Task: estimate the rigid-ion Morse (force field) result for MgZnO2 (space group R3m).
Answer: volume 11.9 Å3/atom

Q: What does PBE+D3(BJ) give for B4N3P (space group R-3m)?
A: The volume is 10.9 Å3/atom.

Q: What does EAM (force field) give for AgAu2 (space group Immm)?
A: The volume is 16.8 Å3/atom.

Task: estimate the DFT (PBEsol) result for PbFCl-type zirconium oxide sulfide.
Answer: volume 13.4 Å3/atom
Experimentally, ZrOS (P213) has a volume of 15.40 Å³/atom (diffraction).

Q: What does DFT (PBE) give for chalcopyrite cadmium silicon diarsenide?
A: The volume is 24.8 Å3/atom.

Task: estimate the r2SCAN meta-GGA result for TiMo5Co4Si6 (space group Amm2).
Answer: volume 12.9 Å3/atom

Task: estimate the DFT-LDA result for pyrite-type palladium diselenide.
Answer: volume 18.9 Å3/atom
In the lab, PdSe2 (Pbca) shows a volume of 21.20 Å³/atom (diffraction).

Task: estimate the MACE-MPA-0 (machine-learned potential) result for Al3AsP2O12 (space group C2).
Answer: volume 14.3 Å3/atom

Task: estimate the DFT (PBE) result for Na2ZnSnO4 (space group C2/m).
Answer: volume 11.9 Å3/atom

Task: estimate the DFT (PBE) result for NiCdSb4 (space group P2_1/c).
Answer: volume 24.9 Å3/atom

Q: What does DFT-LDA give for beta-nickel monoaluminide?
A: The volume is 11.2 Å3/atom.
In the lab, it shows a volume of 11.96 Å³/atom (diffraction).

Task: estimate the PET-OMat-S (machine-learned potential) result for TaNbWRu9 (space group P3m1).
Answer: volume 14.7 Å3/atom

Q: What does DFT (PBE) give for MnZn (space group Pm-3m) (remark: not the ground state)?
A: The volume is 13.3 Å3/atom.
As measured, it has a volume of 14.47 Å³/atom (diffraction).

Task: estimate the DFT (PBE) result for ScInAl2O6 (space group R3).
Answer: volume 10.3 Å3/atom

Q: What does DFT (PBE) give for hafnium(IV) silicate (space group I4_1/amd)?
A: The volume is 10.9 Å3/atom.
In experiments on it, the volume is 10.73 Å³/atom (diffraction).

Q: What does r²SCAN+rVV10 give for Al2GaAs3 (space group Cmc2_1)?
A: The volume is 22.7 Å3/atom.